First-principles data

compound  space group  system  functional  calculated band gap [eV]  observed
C2N2Se  Cmce, No. 64  at 4 gigapascals  HISS  4.8  -
ZnSiO3  Ibam  +1% uniaxial strain along [001]  HSE  5.4  -
Ag2Al2SeS3  C2, No. 5  -  AK13  3.3  -
BaIn2O4  I4/mmm  -  HSE06+D3(BJ)  2.4  BaIn2O4 (monoclinic, P21/c): band gap = 2.8 eV (powder, diffuse reflectance)